When ZnTe (F-43m) is measured, the volume is 28.22 Å³/atom (diffraction). At the r²SCAN level, zinc telluride in P3m1 shows a volume of 28.6 Å³ per atom.
According to rev-vdW-DF2, Fe3Ni3Se8 in C2/m (remark: doubtful: it includes the strain energy of another functional's geometry) has a formation energy of -0.25 eV per atom.
Experimentally, GaP (P63mc) has a band gap of 2.19 eV (nanostructure, film, 10 K, photoluminescence excitation). According to HSE06@PBE, wurtzite GaP in P63mc (-1% biaxial strain in the (10-10) plane) has a calculated band gap of 2.02 eV.
At the GGA-PBE level, ordered Sc0.6Al0.4N in R-3m (-4.5% equibiaxial strain in (0001)) shows a lattice constant a of 2.941 Å, a lattice constant c of 38.27 Å, a density of 4.498 g/cm³, a mean distance to the nearest neighbour of 2.109 Å, a shortest distance from Al to its first shell of neighbours of 2.043 Å and a longest distance from Al to its first shell of neighbours of 2.065 Å.
Experiment gives Cs2AgInBr6 (Fm-3m) at ambient pressure an optical gap of 2.36 eV (powder, diffuse reflectance). At the GGA-PBE level, double perovskite cesium silver indium bromide (P = 1.5 GPa) (remark: doubtful: so small a gap may close between the k-points) shows a calculated band gap of 0.04 eV.
According to GGA-PBE, ordered ZnS0.5Te0.5 in P3m1 (remark: without LO-TO splitting) has a highest zone-center phonon of 280 cm⁻¹.
According to GGA-PBE, Zn3B2Ge3C2 in P-6m2 has a density of 5.752 g/cm³, a mean distance to the nearest neighbour of 2.105 Å, a lattice constant a of 3.511 Å, a lattice constant c of 12.43 Å and a mean distance from the Zn site to its first shell of neighbours of 2.898 Å.
According to optB86b-vdW, ordered HgS0.4Se0.6 in I-4m2 has a volume of 28.5 Å³ per atom.
At the HSE06@PBE level, dolomite (CaMgC2O6) (-2.4% equibiaxial strain in (0001)) shows a calculated band gap of 7.21 eV.
According to GFN1-xTB (tight binding), ordered Ga0.8Al0.2Sb0.2As0.8 in I-4m2 has a lowest optical phonon at the zone centre (negative if imaginary) of 30.93 cm⁻¹.
At the GGA-PBEsol level, YInGa2O6 in R3 shows a lowest optical phonon at the zone centre (negative if imaginary) of 131.9 cm⁻¹, a mean electronic relative permittivity of 4.569, a long-wavelength refractive index (mean over directions) of 2.138 and a birefringence (extraordinary less ordinary index) of -0.074.
According to GGA-PBE, MoNi2Sn in Fm-3m (+1.5% equibiaxial strain in (001), other strain components zero) has a magnetic moment of 0.33 μB per atom.
At the GGA-PBEsol level, ordered YSc0.5In0.5N2 in R3m shows a hole mass (harmonic mean over directions) of 0.422 m_e.
According to DFT-LDA, Ge3Ga2S6 in R3m has a density of states within about 0.4 eV of the Fermi level of 0.214 states/eV per atom.
At the r²SCAN level, Ba3NAs in Pm-3m (uniaxial strain ∥ [111]: -0.5%) shows a lattice constant a of 5.408 Å, a density of 5.258 g/cm³, a mean distance to the nearest neighbour of 2.927 Å, a shortest distance from As to its first shell of neighbours of 3.816 Å, a longest distance from As to its first shell of neighbours of 3.832 Å and a mean transverse strain of 0.130 %.
At the GGA-PBEsol level, CaBGeP in P4/nmm shows a volume of 17.7 Å³ per atom.
According to GGA-PBEsol, ZrMoO5 in Pm (+1% equibiaxial strain in (010)) has a hole mass (harmonic mean over directions) of 1.898 m_e, an energy relative to the unstrained cell of 2.302 meV/atom and a mean in-plane stress, positive in tension of 3.034 GPa.
According to GGA-PBEsol, orthorhombic Ni4B3 (+1.6% equibiaxial strain in (010), other strain components zero) has a mean distance to the nearest neighbour of 2.002 Å, a shortest distance from B to its first shell of neighbours of 1.791 Å and a longest distance from B to its first shell of neighbours of 2.429 Å.
At the GGA-PBE level, B2 CaTl shows a density of states within about 0.2 eV of the Fermi level of 0.519 states/eV per atom and a mean Fermi velocity of 8.956 10⁵ m/s.
At the GGA-PBEsol level, ordered In0.5Ga1.5O3 in R3 (+1% equibiaxial strain in (0001)) shows an electron effective mass of 0.19 electron masses.
According to PBE0, Li4VCO6 in C2 has a magnetic moment of 0.08 μB per atom.
At the DFT-LDA level, ordered Al0.5Ga0.5N in P3m1 (remark: without LO-TO splitting) shows a highest zone-center phonon of 716 cm⁻¹.
At the PBEsol+D3(BJ) level, strontium iodide in Pnma (uniaxial strain ∥ [100]: +1.5%) shows a calculated band gap of 3.65 eV.
At the PET-OMat-S (machine-learned potential) level, Cd3Zn2S5 in R3m (+1% uniaxial strain along [11-20]) shows an energy relative to the unstrained cell of 0.422 meV/atom and a uniaxial stress, positive in tension of 0.574 GPa.
According to rVV10, ordered W0.25Mo0.75S2 in P-6m2 has a volume of 18.5 Å³ per atom.
At the GGA-PBEsol level, ordered Ge0.875Si0.125 in Pmm2 shows a longest distance from Si to its first shell of neighbours of 2.421 Å.
At the rev-vdW-DF2 level, MgCuO2 in P4/nmm (remark: doubtful) shows a density of states within about 0.2 eV of the Fermi level of 0.381 states/eV per atom.
According to PET-OMAD-S (machine-learned potential), Ti7TaSiC3 in Cm (+4.5% shear strain between [001] and [010]) has an energy relative to the unstrained cell of 0.719 meV/atom and a shear stress of 0.478 GPa.
According to LAK, zinc indium sulfide in Aem2 has an electron effective mass of 0.25 electron masses.
At the DFT-LDA level, hcp Rh in P63/mmc shows a density of states within about 0.2 eV of the Fermi level of 1.714 states/eV per atom.
At the GGA-PBEsol level, L1₀-ordered AuAg shows a calculated band gap of 0.00 eV.
According to DFT-LDA, PdNi7 in P2/m has a magnetic moment of 0.58 μB per atom.